compound  symmetry  case  theory  remark  result  measured
monoclinic Cs2K2Cd2Te3Se  C2  -  PET-OMAD-S (machine-learned potential)  -  volume per atom 37.6 Å^3/atom  -
ZnCN2  I-42d  at 6 GPa  r2SCAN+D4  -  volume per atom 11.6 Å^3/atom  ZnCN2 (I-42d) at ambient pressure: volume = 13.16 Å³/atom (293 K, diffraction)
Nb2Ru  I4/mcm  -  DFT (PBEsol)  -  B_0 215 GPa  -
monoclinic Ag5Sn  C2  -3% biaxial strain in the (100) plane  r2SCAN meta-GGA  doubtful  E_strain 11.72 meV/atom  -
cubic RuRhCdSn  F-43m  -  r2SCAN meta-GGA  -  volume per atom 16.2 Å^3/atom  -
orthorhombic PtSi2  Pnnm  -  HSE06 hybrid DFT  -  electronic density of states near the Fermi level (within about 0.4 eV) 0.243 states/eV per atom; highest Gamma-point phonon wavenumber of the calculated cell 472.4 cm⁻¹  -
rhombohedral Cs2Na2HgAs2  R-3m  -  mBEEF  -  formation enthalpy -0.48 eV/atom  -
HfWSn  I4/mmm  -  N12  -  electronic density of states near the Fermi level (within about 0.2 eV) 0.513 states/eV per atom; elastic modulus C11 158.2 GPa; elastic modulus C12 160.7 GPa; elastic modulus C13 110.2 GPa; elastic modulus C33 316.9 GPa; elastic modulus C44 11.20 GPa  -
orthorhombic Zr3Nb3Ir2  Pmm2  -  OFR2  -  electronic density of states near the Fermi level (within about 0.2 eV) 0.852 states/eV per atom  -
triclinic Ba2Te2SeS  P1  +2.4% biaxial strain in the (001) plane, other dimensions held  r2SCAN meta-GGA  -  E_strain 8.424 meV/atom; average of the two in-plane principal stresses (tension taken as positive) 1.432 GPa  -
orthorhombic InAl2As3  Pmn21  -  r2SCAN+D3(BJ)  doubtful: it includes the strain energy of another functional's geometry  formation enthalpy -0.51 eV/atom  -
HfPt3S8  P-3m1  -  HSEsol  -  computed minimum direct energy gap 1.712 eV  -